{"compound": "AgLa₂Sc", "space_group": "P4mm, no. 99", "method": "HSE", "lowest optical phonon frequency at Γ (imaginary shown as negative) [cm^-1]": 54.24}
{"compound": "NbAs (niobium arsenide)", "space_group": "I4₁md, no. 109", "system": "under biaxial strain of +1.2% in the (100) plane", "method": "HSE", "calculated E_gap [eV]": 0.00, "measured": "unstrained NbAs (I41md): band gap = 0 eV (metallic, no gap)"}
{"compound": "NbRe₂V", "space_group": "Fm3̄m, no. 225", "method": "MACE-MPA-0 (machine-learned potential)", "incompressibility [GPa]": 321}
{"compound": "Ni₂Ti", "space_group": "Cmcm, no. 63", "system": "-1% axial strain in the [010] direction", "method": "GGA-PBEsol", "remark": "doubtful: the average over energy may be far from the value at the Fermi level itself, and can even change the other way", "N(E) within ~0.2 eV of EF [states/eV per atom]": 0.896}
{"compound": "Mn2N", "space_group": "P63/mmc", "method": "PET-OMat-S (machine-learned potential)", "G_VRH [GPa]": 188.8, "Young's modulus (Voigt–Reuss–Hill average) [GPa]": 479.8, "C11 [GPa]": 609.9, "C12 [GPa]": 198.0, "C13 [GPa]": 212.8, "C33 [GPa]": 669.0}
{"compound": "B₂InNb₄P", "space_group": "P6̄m2, no. 187", "method": "r2SCAN+D3(BJ)+SOC", "volume per atom [A^3/atom]": 15.2}
{"compound": "In5P4As", "space_group": "I-4m2", "method": "B1WC", "calculated min. direct gap [eV]": 0.975}
{"compound": "AlNbNiRu", "space_group": "I4̄m2, no. 119", "system": "external pressure of 8 GPa", "method": "HSE", "volume per atom [A^3/atom]": 13.4}